Calculated properties

compound, space group, system, experimental value, method, remark, result
SrRu2O6, P-31m, applied [1-100]–[0001] shear of +2.25%, -, HSE06, doubtful: the cell isn't fully relaxed, energy relative to the unstrained cell 0.467 meV/atom; shear stress 0.411 GPa
ZnPd2Al4, Cmmm, -, -, optB88-vdW, -, volume 16.2 Å³ per atom
K2AuCuSe2, C2/m, -, -, GGA-PBEsol, -, formation energy -0.66 eV per atom
KAlPH, P63mc, -, -, GGA-PBEsol, without LO-TO splitting, highest zone-center phonon 1645 cm⁻¹
LuNbSe4, C2/c, -, -, r²SCAN, -, formation energy -1.23 eV per atom
epsilon-Ti2N, -, -, volume = 12.37 Å³/atom (diffraction), HSE06, -, volume 12.1 Å³ per atom
AcInS2, P21/m, -, -, HSE06, -, calculated band gap 2.10 eV
ordered BaAs0.25P2.75, P1, -, -, GGA-PBEsol, -, formation energy -0.70 eV per atom